Simulation summary

Calculations on Rb2I2Cl11F (P1) (close pair) with DFT-HSE06 (remark: doubtful: the cells may differ in a second way, such as a distortion that only some of them made, so their differences needn't come from the stated change) yield a theoretical largest gap near EF of 2.506 eV and a theoretical E_LUMO − E_HOMO of 2.506 eV.

With sX-LDA, we obtain for P substituting for Bi (P_Bi) (6-fold site) in BiO2 (C2/c, monoclinic) (1 out of 12) a theoretical largest gap near EF of 2.038 eV and a theoretical E_LUMO − E_HOMO of 2.038 eV. In experiments on undoped BiO2 (monoclinic, C2/c), the optical gap is 2.0 eV (powder, UV-Vis diffuse reflectance).

Calculations on CsB3H3 (Fm-3m, cubic) with DD-r²SCANH yield a theoretical largest gap near EF of 6.707 eV and a theoretical E_LUMO − E_HOMO of 6.707 eV.

With DFT-HSE06, we obtain for Al substituting for Cd (Al_Cd) in CdZnO2 (Cmmm, orthorhombic) (1 out of 8) a theoretical largest gap near EF of 1.525 eV and a theoretical E_LUMO − E_HOMO of 0.000 eV.

With DFT-HSE06, we obtain for Hg substituting for Zn in Zn2InPN4 (Pmn21) (1 in 8) a theoretical largest gap near EF of 2.404 eV and a theoretical E_LUMO − E_HOMO of 2.404 eV.

Calculations on Pt substituting for In in YInO3 (P63cm) (1 in 6) with B1WC yield a theoretical largest gap near EF of 1.760 eV, a theoretical E_LUMO − E_HOMO of 1.760 eV, a M_tot per cell of 1 μ_B and a largest on-site spin moment of 0.542 μ_B. Experimentally, undoped YInO3 (P63cm) has a band gap of 3.8 eV (powder, diffuse reflectance edge).

Calculations on a neutral Te-site vacancy (V_Te) (site 2 of 3) in Pb3SeTe2 (P-1, triclinic) (supercell of 24 atoms) with DD-r²SCANH (remark: doubtful) yield a theoretical largest gap near EF of 0.209 eV and a theoretical E_LUMO − E_HOMO of 0.209 eV.

Calculations on a neutral As-on-Sb antisite in a sheet of SbAsO3 (30-atom cell) with HISS yield a theoretical largest gap near EF of 5.819 eV and a theoretical E_LUMO − E_HOMO of 5.819 eV.

Calculations on a neutral Te-site vacancy (V_Te) in CdZn2S2Te (P3m1, trigonal) (supercell of 24 atoms) with DFT-r2SCAN yield a theoretical largest gap near EF of 1.164 eV and a theoretical E_LUMO − E_HOMO of 1.164 eV.

With r²SCAN+D3(BJ), we obtain for Sb substituting for S (Sb_S) (site 5 of 6) in anorpiment (As2S3) (P-1, triclinic) (1 out of 24) a theoretical largest gap near EF of 0.930 eV and a theoretical E_LUMO − E_HOMO of 0.930 eV. In the lab, undoped As2S3 (monoclinic alpha (orpiment), P21/c) shows a band gap of 2.7 eV (optical absorption).

With DFT-r2SCAN, we obtain for Sr substituting for K (Sr_K) in KNaTa2O6 (Fm-3m, cubic) (1 out of 4) a theoretical largest gap near EF of 2.852 eV and a theoretical E_LUMO − E_HOMO of 0.000 eV.

With B1WC, we obtain for Mg substituting for Na (Mg_Na) in NaAgF6 (R-3, rhombohedral) (1 out of 4) a theoretical largest gap near EF of 1.462 eV, a theoretical E_LUMO − E_HOMO of 0.309 eV, a M_tot per cell of 1 μ_B and a largest on-site spin moment of 0.149 μ_B.